Simulation summary

Formula	Symmetry	System	Method	Remark	Result	experiment
WC-type molybdenum mononitride	P-6m2	-	PBE	-	unit-cell parameter a 2.873 Å; lattice constant c 2.852 Å; ρ 8.954 g/cm3; average nearest-neighbour interatomic distance 2.188 Å	a = 2.86, c = 2.804 Å (WC type); MoN (hexagonal): density = 9.18 g/cm³ (theoretical (full) density)
alpha-zirconium	-	-	PBEsol	-	electronic DOS in a window of about ±0.2 eV centered on the Fermi energy 1.020 states/eV per atom; Hill-averaged shear modulus G_H 31.69 GPa; E_VRH 85.88 GPa; elastic stiffness constant C11 144.8 GPa; elastic stiffness constant C12 70.86 GPa; elastic stiffness constant C13 71.92 GPa	shear modulus = 36 GPa (polycrystal, 298 K, arc-melted sponge Zr, dynamic), Young's modulus = 98 GPa (hcp), C11 = 143.4 GPa (hcp, single crystal, 298 K), C12 = 72.8 GPa (single crystal, ultrasonic), C13 = 67 GPa (experimental value quoted from Landolt-Börnstein)
trigonal In3GaN4	P3m1	-	optB88-vdW	-	V/N 15.3 A^3/atom	-
B2 iron monoaluminide	-	under biaxial strain of -1.2% in the (001) plane	CHGNet 0.3.0 (machine-learned potential)	-	strain energy 1.653 meV atom⁻¹; mean in-plane stress σ_∥ (positive = tensile) -1.836 GPa	-
B3PAs2	Imm2	-	GFN1-xTB (tight binding)	-	direction-averaged hole mass m_h (harmonic mean) 0.212 m_e	-
rhombohedral KAsF6	R-3	+3% uniaxial strain along [11-20], other dimensions held	PBE	-	average nearest-neighbour interatomic distance 1.922 Å; distance from fluorine to the closest atom in its first coordination shell 1.776 Å; largest F–ligand distance in the first coordination shell 1.778 Å	-
rhombohedral MgZnO2	R-3m	-	PBE	-	softest optical mode frequency at q = 0 (negative if unstable) 187.1 1/cm	-
tetragonal K3Ta2NbO9	P4/mmm	+2.25% shear, axes [100] and [001]	SevenNet-l3i5 (machine-learned potential)	-	strain energy 1.754 meV atom⁻¹; τ 1.896 GPa	-
tetragonal PdPtGe2	P4mm	-	MACE-MPA-0 (machine-learned potential)	without LO-TO splitting	top zone-centre optical mode 204 1/cm	-
rhombohedral lithium indium oxide	R-3m	-1.5% strain applied along the [0001] axis	PBEsol	-	softest optical mode frequency at q = 0 (negative if unstable) 129.5 1/cm	-
cubic sodium tungstate	-	(001) in-plane biaxial strain of +2.4%, no out-of-plane cell relaxation	LDA	-	conduction-band effective mass 0.56 m_e	-
TaO2	-	sheet	PBE	-	electronic DOS in a window of about ±0.2 eV centered on the Fermi energy 0.905 states/eV per atom	-